{"formula": "La4Ti3O12", "sg": "R-3", "xc": "r2SCAN", "volume [Å³ per atom]": 12.3, "experimental value": "volume 12.33 Å³/atom (diffraction)"}
{"formula": "Co₄FeZr", "sg": "F4̄3m, No. 216", "xc": "PBEsol", "total magnetic moment per atom [μ_B/atom]": 1.25}
{"formula": "WC-type TeZr", "case": "+3% [11̄00] uniaxial strain, lateral dimensions fixed", "xc": "PET-MAD-S 1.6 (machine-learned potential)", "ΔE vs. the undeformed cell [meV/atom]": 8.959, "axial stress under uniaxial loading (tensile positive) [GPa]": 3.786}
{"formula": "Li2HgSnSSe3", "sg": "Cm", "xc": "optB88-vdW", "E_f [eV per atom]": -0.81}
{"formula": "AsFeNb", "sg": "P6̄2m, No. 189", "xc": "WC", "remark": "not the ground state", "total magnetic moment per atom [μ_B/atom]": 0.16}
{"formula": "Ta4IrCu3", "sg": "Pmmm", "case": "+2.25% uniaxial strain along [010], other dimensions held", "xc": "HISS+SOC", "calculated E_gap [eV]": 0.00}
{"formula": "AsPaTe", "sg": "P4/nmm, No. 129", "xc": "SevenNet-l3i5 (machine-learned potential)", "remark": "without LO-TO splitting", "highest optical phonon frequency at Γ [cm^-1]": 175}
{"formula": "C₂Sc₃", "sg": "P3̄m1, No. 164", "xc": "OFR2", "E_f [eV per atom]": -0.62}
{"formula": "T′-CuLa₂O₄", "sg": "I4/mmm, No. 139", "case": "(100)-plane biaxial strain: +1.6%", "xc": "MS0", "D(E) averaged from about 0.2 eV below to about 0.2 eV above EF [states/eV per atom]": 0.104}
{"formula": "AgAu₂CaIn₃Y₂", "sg": "Imm2, No. 44", "xc": "HSE06", "calculated E_gap [eV]": 0.00}
{"formula": "Ca₂CdMgP₄Sr₂", "sg": "Cm, No. 8", "case": "[100] axis strained uniaxially by +2%", "xc": "HSE06", "calculated smallest direct gap [eV]": 2.002}
{"formula": "Cu₃S₅SeY₃", "sg": "P31m, No. 157", "xc": "HISS", "calculated E_gap [eV]": 2.88}
{"formula": "Br₄CuNa₂", "sg": "Cmmm, No. 65", "xc": "HSE06", "max. atomic spin moment ms [μ_B]": 0.610}
{"formula": "Al₂B₂In₃N₇", "sg": "I4mm, No. 107", "case": "at p = 9 GPa", "xc": "PBEsol", "volume [Å³ per atom]": 9.6}
{"formula": "C10H18Br2Sb4Te2Sn", "sg": "P-1", "xc": "DD-r2SCANH", "calculated smallest direct gap [eV]": 2.060}
{"formula": "Y3Ni4Pb4", "sg": "Immm", "case": "on the lattice of Y3Ni4Ge4", "xc": "r2SCAN+rVV10", "D(E) averaged from about 0.4 eV below to about 0.4 eV above EF [states/eV per atom]": 0.479}
{"formula": "AuBiCs₂", "sg": "Cmcm, No. 63", "xc": "r2SCAN", "isotropic aggregate VS [km s⁻¹]": 0.815, "elastic Debye temperature θD [K]": 76.86}
{"formula": "NbNi₈", "sg": "I4/mmm, No. 139", "xc": "PBEsol", "D(E) averaged from about 0.2 eV below to about 0.2 eV above EF [states/eV per atom]": 1.264, "near-EF spin polarization [%]": -25.11, "max. atomic spin moment ms [μ_B]": 0.170}
{"formula": "AgP₂Zr", "sg": "P4/nmm, No. 129", "xc": "MS-B86bl", "volume [Å³ per atom]": 16.8}
{"formula": "Co₂ILiO₆", "sg": "R3, No. 146", "case": "(101̄0)-plane biaxial strain: +1.5%", "xc": "CHGNet 0.3.0 (machine-learned potential)", "remark": "doubtful: the cells may differ in a second way, such as a distortion that only some of them made, so their differences needn't come from the stated change", "ΔE vs. the undeformed cell [meV/atom]": -15.34, "⟨σ∥⟩ (tension positive) [GPa]": -1.163}
{"formula": "Ge₂Mn₂U", "sg": "I4/mmm, No. 139", "case": "(001)-plane biaxial strain: +2.4%", "xc": "r2SCAN", "total magnetic moment per atom [μ_B/atom]": 2.09, "experimental value": "Ge2Mn2U (I4/mmm): net moment 1.2 μB/atom (roughly, at a low temperature, by pulsed-field magnetisation, on a single crystal)"}
{"formula": "B₄Rh₂Ta", "sg": "Immm, No. 71", "case": "keeping the TaCo₂B₄ lattice", "xc": "HSE12", "D(E) averaged from about 0.2 eV below to about 0.2 eV above EF [states/eV per atom]": 0.133}
{"formula": "BiSc₄Se₃", "sg": "P2/c, No. 13", "xc": "r2SCAN", "E_f [eV per atom]": -1.55}
{"formula": "NbP₂Zr", "sg": "P6̄m2, No. 187", "case": "at p = 5 GPa", "xc": "HSE12", "calculated E_gap [eV]": 0.00}
{"formula": "CsNa2TaSe4", "sg": "I-42m", "case": "on the lattice of CsNa2VSe4", "xc": "AK13", "calculated smallest direct gap [eV]": 2.860}
{"formula": "AlC₄HfTa₂", "sg": "P1, No. 1", "xc": "PET-MAD-S 1.6 (machine-learned potential)", "energy relative to the C2/m ordering [meV/atom]": -21.87}
{"formula": "BaYLiTe3", "sg": "P21/m", "case": "on the lattice of BaYLiSe3", "xc": "r2SCAN", "directional harmonic mean hole mass ⟨1/mh*⟩⁻¹ [m_e]": 0.487}
{"formula": "Au₃Mn₂", "sg": "I4/mmm, No. 139", "xc": "rSCAN", "calculated E_gap [eV]": 0.00}
{"formula": "CaCoNi₃O₈", "sg": "R3̄m, No. 166", "xc": "PBEsol", "elastic stiffness coefficient c13 [GPa]": 44.66, "elastic stiffness coefficient c33 [GPa]": 110.5, "elastic stiffness coefficient c44 [GPa]": 24.52, "max. atomic spin moment ms [μ_B]": 0.219, "ν (Hill average)": 0.304, "vL (polycrystal) [km s⁻¹]": 5.986}
{"formula": "ClPrSe", "sg": "P4/nmm, No. 129", "xc": "LC-ωPBE", "calculated E_gap [eV]": 6.07}
{"formula": "CFeY₂", "sg": "Immm, No. 71", "case": "non-spin-polarized", "xc": "AM05", "volume [Å³ per atom]": 20.2}
{"formula": "PdSi₃", "sg": "Pmmn, No. 59", "xc": "PBEsol", "volume [Å³ per atom]": 14.7}